DFT results

Task: estimate the MACE-MPA-0 (machine-learned potential) result for InCu3O2 (space group R-3m) (remark: without LO-TO splitting).
Answer: highest zone-center phonon 610 cm-1

Q: What does MACE-MPA-0 (machine-learned potential) give for NbFeCoSi (space group F-43m) (remark: without LO-TO splitting)?
A: The highest zone-center phonon is 303 cm-1.

Task: estimate the MEAM (force field) result for FeCo2Ni2 (space group C2/m) (remark: without LO-TO splitting).
Answer: highest zone-center phonon 316 cm-1

Task: estimate the DFT (PBEsol) result for LiNbO3-type magnesium metasilicate (remark: without LO-TO splitting).
Answer: highest zone-center phonon 832 cm-1
As measured, MgSiO3 (R-3) has a highest zone-centre phonon of 802 cm⁻¹ (powder, 293 K, Raman spectroscopy).

Q: What does EAM (force field) give for FeCoPtNi (space group Pmm2) (remark: without LO-TO splitting)?
A: The highest zone-center phonon is 292 cm-1.

Task: estimate the DFT (PBEsol) result for HgZrS3 (space group R-3c) (remark: without LO-TO splitting).
Answer: highest zone-center phonon 385 cm-1

Q: What does PET-OMat-S (machine-learned potential) give for RuNiGe2 (space group P21/m) (remark: without LO-TO splitting)?
A: The highest zone-center phonon is 264 cm-1.

Q: What does PET-OMat-S (machine-learned potential) give for Ru2GeSi (space group P21) (remark: without LO-TO splitting)?
A: The highest zone-center phonon is 409 cm-1.

Task: estimate the PET-OMat-S+D3(BJ) (machine-learned potential) result for In2GaSe3 (space group Cm) (remark: without LO-TO splitting).
Answer: highest zone-center phonon 256 cm-1

Task: estimate the SevenNet-l3i5 (machine-learned potential) result for ordered PtGe0.5Si0.5 (space group Pmma) (remark: without LO-TO splitting).
Answer: highest zone-center phonon 294 cm-1